TlAt (Fm-3m), neutral At vacancy, 32-atom cell, Tl-rich by TM (remark: doubtful: it includes the strain energy of another functional's geometry) → ΔE$_f$ 1.43 eV
CuGdO$_2$ (#194), Zr atom occupying a Gd lattice site, 1 in every 8 substituted by HSE06 (remark: doubtful) → largest on-site spin moment 6.860 μB
skippenite (Bi2Se2Te) (R-3m), Pt substituting for Bi, 1 in 14 by LDA → theoretical maximum gap around the Fermi energy 0.435 eV, theoretical ε(lowest unoccupied) − ε(highest occupied) 0.000 eV; vs experimental value: undoped Bi2Se2Te (alloy, R-3m): band gap = 0.25 eV (ARPES at 10-80 K)
AuCsS (#63), Sb atom occupying a S lattice site, 1 in every 8 substituted by HSEsol → theoretical maximum gap around the Fermi energy 1.346 eV, theoretical ε(lowest unoccupied) − ε(highest occupied) 1.121 eV, M$_{tot}$ per cell 1 μB, largest on-site spin moment 0.441 μB
SnPtSe4 (P-3m1), Sb substituting for Sn, 1 in 4 by optB88-vdW → substitution energy E$_{sub}$ 0.60 eV
BiPd$_2$(10-10) surface (#189), slab thickness = 6.7 Å by HSEsol (remark: doubtful: the k-mesh, or the interpolation on it, may be too coarse) → vacuum work function 4.45 eV
Rb2CaBr4 (C2/m) by r²SCAN → volume 35.6 A^3/atom
NiCoY$_6$Te$_2$ (#6) by r²SCAN → density of states within about 0.4 eV of the Fermi energy 0.815 states/eV per atom, enthalpy of mixing ΔH$_{mix}$ from the P21/m end members Y$_3$CoTe and Y$_3$NiTe 2.905 meV per atom
ZnIr$_3$Ru$_2$(110) surface (#123), slab thickness = 7.6 Å by r²SCAN+SOC → vacuum work function 5.15 eV
Lu$_2$GeSiO$_7$ (#8), neutral H interstitial, 33 atoms/cell by DD-RSH-CAM → theoretical maximum gap around the Fermi energy 4.360 eV, theoretical ε(lowest unoccupied) − ε(highest occupied) 2.989 eV, M$_{tot}$ per cell 1 μB, largest on-site spin moment 0.198 μB
NiCo$_4$Fe$_5$(110) surface (#83), slab thickness = 8.8 Å by HSEsol (remark: doubtful: it includes the strain energy of another functional's geometry) → surface formation energy 3.00 J/m2
Hg$_2$MgTe$_3$(010) surface (#9), slab thickness = 13.7 Å by MS-B86bl (remark: doubtful: it includes the strain energy of another functional's geometry) → surface formation energy 0.16 J/m2
Zr3Nb4N7 (Cm), neutral Zr vacancy (site 2 of 3), 42-atom cell, from the pure elements by vdW-DF-cx (remark: doubtful: it includes the strain energy of another functional's geometry) → ΔE$_f$ 3.19 eV
epsilon-molybdic oxide, Pd atom occupying a Mo lattice site, 1 in every 8 substituted by r²SCAN+rVV10 → a 3.904 Å, lattice parameter b 3.707 Å, lattice constant c 7.002 Å, mean distance between the dopant and its 4 nearest neighbours 1.926 Å, ΔV$_{atom}$/V$_{atom}$ -0.462 %
Au2InSb (Pm) by HSE06 → density of states within about 0.4 eV of the Fermi energy 0.303 states/eV per atom
InCuMgTe$_3$ (#8), Ga atom occupying an In lattice site, 1 in every 6 substituted by PBEsol → theoretical maximum gap around the Fermi energy 0.448 eV, theoretical ε(lowest unoccupied) − ε(highest occupied) 0.448 eV
NiCdF6 (R-3) by PBEsol (remark: doubtful: two programs disagree under PBEsol) → median photon energy of the optical transitions 3.483 eV
Bi$_2$RhCa(101) surface (#129), slab thickness = 8.2 Å by SCAN+rVV10 → density of states within about 0.2 eV of the Fermi energy 0.341 states/eV per atom
Ca2MgAu (P4/mmm) by PET-OMAD-S (machine-learned potential) → c$_{44}$ 26.79 GPa, Poisson's ratio (Hill) 0.287, polycrystalline longitudinal sound velocity 3.497 km s⁻¹, transverse sound velocity v$_t$ of the polycrystalline aggregate 1.911 km s⁻¹, Debye temperature from elastic constants 213.8 K
Al$_4$Ni$_2$CoRu (#123), Ir atom occupying a Ru lattice site, 1 in every 4 substituted by LDA → density of states within about 0.4 eV of the Fermi energy 0.463 states/eV per atom, M$_{tot}$ per cell 0.004 μB, largest on-site spin moment 0.002 μB
AlAg$_2$Y(110) surface (#225), slab thickness = 11.9 Å by MS0 (remark: doubtful: it includes the strain energy of another functional's geometry) → surface formation energy 1.15 J/m2
NaZn2AlSeS3 (Cm) by PET-MAD-S 1.6 (machine-learned potential) → volume 21.9 A^3/atom
Li2O (Pnma), Cr substituting for Li (3-fold site), 1 in 32 by r²SCAN → theoretical ε(lowest unoccupied) − ε(highest occupied) 2.114 eV
Mg2SiO4 (P-3m1), Be substituting for Si, 1 in 6 by PBEsol → substitution energy E$_{sub}$ 6.37 eV